## AgHfBi₂Te₄ (P2/m), under an applied pressure of 2 GPa
GGA-PBEsol results
remark: doubtful
unit-cell parameter c: 7.335 angstrom

## U2NiZnSn2 (P-6m2)
GGA-PBEsol results
net magnetization: 0.8 Bohr magnetons per atom

## Mg₄RhPd₂Ag (R3̄m)
SevenNet-0 (machine-learned potential) results
bulk elastic modulus: 92 GPa

## Y₃RuSn₃Ge₂ (P6̄2m)
v2-sregTM results
D(E) averaged from about 0.2 eV below to about 0.2 eV above EF: 0.540 states/eV per atom

## Sr3V2Se7 (I4/mmm), at 4.5 GPa
GGA-PBEsol results
lattice parameter a: 4.632 angstrom
unit-cell parameter c: 25.53 angstrom
calculated density: 5.562 g/cm3
average nearest-neighbor distance: 2.574 angstrom
d_min(V–first shell): 2.351 angstrom
maximum distance from V to its first-shell neighbors: 2.401 angstrom

## Sc2Rh4ZnAl (R-3m), on the lattice of Sc2Rh4ZnSn
MS-B86bl results
D(E) averaged from about 0.2 eV below to about 0.2 eV above EF: 0.333 states/eV per atom

## LiLa₂RuO₆ (P2₁/c), +2.4% equibiaxial strain in (001)
WC results
net magnetization: 0.3 Bohr magnetons per atom

## AlGeTaO₆ (P4₂nm), under uniaxial strain of +2% in the [001] direction
r²SCAN results
average volume per atom: 10 Å3/atom

## TiNb₂Mn₃ (P4/mmm)
LDA results
largest atomic spin magnetic moment: 0.001 Bohr magnetons

## Sc₅Sb₄S (I4/mmm)
r²SCAN results
D(E) averaged from about 0.2 eV below to about 0.2 eV above EF: 0.263 states/eV per atom
VRH shear modulus G: 44.96 GPa
Young's modulus E in the Hill approximation: 112.0 GPa
single-crystal elastic constant C11: 127.2 GPa
single-crystal elastic constant C12: 64.40 GPa
single-crystal elastic constant C13: 27.10 GPa

## CaIrAl₄Si₂ (P4/mmm), strained +3.6% in shear between [100] and [001]
GGA-PBEsol results
D(E) averaged from about 0.2 eV below to about 0.2 eV above EF: 0.203 states/eV per atom
ΔE vs. the undeformed cell: 4.242 meV per atom
shearing stress (τ): 2.113 GPa

## BaIr2Tl5 (Immm)
TM results
D(E) averaged from about 0.2 eV below to about 0.2 eV above EF: 0.497 states/eV per atom

## Sr₂SnTe₃ (P3̄m1)
MACE-MPA-0 (machine-learned potential) results
E_f: -1.2 eV atom⁻¹

## Ba3SrW2O6F8 (P1)
r²SCAN0 results
calculated electronic band gap: 6.3 eV

## V2GaC (P63/mmc), +2% biaxial strain in the (0001) plane
CHGNet 0.3.0 (machine-learned potential) results
ΔE vs. the undeformed cell: 4.239 meV per atom
mean biaxial stress (tension positive): 2.887 GPa

## K₂LiScBr₆ (I4/m), -0.75% equibiaxial strain in (001)
GGA-PBEsol results
average volume per atom: 28 Å3/atom

## LuAgTeSe (P2/m)
PET-MAD-S 1.6 (machine-learned potential) results
remark: without LO-TO splitting
highest optical phonon frequency at Γ: 161 1/cm

## InSbSe₂ (C2/c)
HSE06 results
calculated electronic band gap: 0.0 eV

## Ba₃Sr₃Ir₃Al₂Ga (Cm), +1.6% axial strain along [010] at fixed cross-section
r²SCAN+D3(BJ)-ATM+SOC results
D(E) averaged from about 0.4 eV below to about 0.4 eV above EF: 0.771 states/eV per atom

## VAl₂Fe (Cccm)
TASK results
net magnetization: 0.6 Bohr magnetons per atom

## YbRuSe₃ (Pnma)
SevenNet-0 (machine-learned potential) results
remark: doubtful: it relaxed to a cell whose proportions differ from the given one's by over 8%
VRH shear modulus G: 26.19 GPa
Young's modulus E in the Hill approximation: 70.85 GPa
isotropic Poisson ratio (VRH): 0.353
longitudinal wave velocity of the polycrystalline aggregate: 3.692 km/s
transverse elastic wave velocity in the polycrystal: 1.761 km/s
elastic Debye temperature θD: 216.9 K

## V₄Ni (Fmmm), under an applied pressure of 12 GPa
r²SCAN results
elastic Debye temperature θD: 416.5 K

## Ca₄NiO₆ (R3̄c)
GGA-PBEsol results
conduction-band effective mass: 1.68 m_e

## LiAlSe2 (I4/mcm)
GGA-PBEsol results
calculated electronic band gap: 2.3 eV
lab value: LiAlSe2 (Pna21): band gap = 3.6 eV (powder, optical band gap)